{"formula": "Na2O7W2", "sg": "Cmce, orthorhombic", "xc": "HSE", "lattice parameter along the a axis [angstrom]": 7.212, "b-axis lattice constant [angstrom]": 11.989, "c-axis length [angstrom]": 14.902, "expt.": "a = 7.216, b = 11.899, c = 14.716 Å (diffraction, on the paper's own axes)"}
{"formula": "Ga2Ru", "sg": "Fddd, orthorhombic", "xc": "B3LYP", "lattice parameter along the a axis [angstrom]": 4.807, "b-axis lattice constant [angstrom]": 8.376, "c-axis length [angstrom]": 8.727, "expt.": "a = 8.19, c = 8.712 Å (orthorhombic TiSi2 type, ceramic, powder XRD, on the paper's own axes)"}
{"formula": "B2Fe2O5", "sg": "P-1, triclinic", "xc": "revTPSS", "lattice parameter along the a axis [angstrom]": 3.215, "b-axis lattice constant [angstrom]": 6.163, "c-axis length [angstrom]": 9.394, "interaxial angle alpha [°]": 104.46, "β [°]": 90.36, "unit-cell parameter γ [°]": 91.46, "expt.": "a = 3.231, b = 6.157, c = 9.355 Å (single crystal, single-crystal diffraction, on the paper's own axes)"}
{"formula": "hexagonal AsMn", "xc": "optB88-vdW", "lattice parameter along the a axis [angstrom]": 3.661, "c-axis length [angstrom]": 5.510, "expt.": "a = 3.719, c = 5.702 Å (hexagonal NiAs-type, 300 K)"}
{"formula": "B3NO10Pb3", "sg": "Pnma, orthorhombic", "xc": "B3LYP", "lattice parameter along the a axis [angstrom]": 10.698, "b-axis lattice constant [angstrom]": 8.177, "c-axis length [angstrom]": 11.406, "expt.": "a = 10.348, b = 7.891, c = 11.212 Å (293 K, diffraction, on the paper's own axes)"}
{"formula": "alpha-Co", "sg": "P63/mmc, hexagonal", "xc": "HSE06+D3", "lattice parameter along the a axis [angstrom]": 2.451, "c-axis length [angstrom]": 4.359, "expt.": "a = 2.507 Å (hcp, bulk)"}
{"formula": "CsHoZnTe3", "sg": "Cmcm", "xc": "revTPSS", "lattice parameter along the a axis [angstrom]": 4.364, "b-axis lattice constant [angstrom]": 17.207, "c-axis length [angstrom]": 11.536, "expt.": "a = 4.376, b = 16.721, c = 11.582 Å (153 K, diffraction, on the paper's own axes)"}
{"formula": "B6Gd", "sg": "Pm-3m, cubic", "xc": "rVV10", "lattice parameter along the a axis [angstrom]": 4.116, "expt.": "a = 4.13 Å (CaB6 type (D21))"}